Mg2NaAlTe4 (I-42m) by PBEsol+D3(BJ) (remark: doubtful: it relaxed to a cell whose proportions differ from the given one's by over 8%) => calculated bandgap 2.17 eV
NiRuMoNb (P-1) by vdW-DF2 => calculated bandgap 0.00 eV
TaZr2C3 (P-3m1) by HSE06 => calculated bandgap 0.00 eV
Mn2P (I4/mcm), under +3.6% shear between [001] and [110] by HSE06 => calculated bandgap 0.00 eV; vs measured: unstrained Mn2P (P-62m): band gap = 0 eV (a metal, no gap)
Hg2BeTe3 (P3m1) by evGW@r2SCAN => calculated bandgap 0.64 eV
thortveitite (Sc2Si2O7), biaxial ε∥ = +1.2%, (001) plane by r2SCAN => calculated bandgap 4.90 eV
BeSe (P42/mnm) by B1WC => calculated bandgap 3.72 eV; vs measured: BeSe (F-43m): band gap = 4.2 eV
Co4ZrHf (F-43m) by HSEsol => calculated bandgap 0.00 eV
BiNa3S4 (I-42m), with the lattice vectors of Ag3BiS4 by HSE06 => calculated bandgap 2.57 eV
GaFrO2 (I-42d), biaxial ε∥ = -2.4%, (001) plane by HSE06 => calculated bandgap 4.60 eV
InScN2 (P-4m2), under uniaxial strain of +0.75% in the [001] direction by r2SCAN => calculated bandgap 1.60 eV
GaAl4As3Bi2 (R3m) by HSE06 => calculated bandgap 0.24 eV
Zn2Si (R-3m) by HISS => calculated bandgap 0.00 eV
NbTaV (P3m1), with the lattice vectors of TiTaNb by HSE06 => calculated bandgap 0.00 eV
Al2MgSeSTe2 (P1) by HSE06 => calculated bandgap 2.68 eV
Mo5Nb (Cmmm), with the lattice vectors of VMo5 by HISS => calculated bandgap 0.00 eV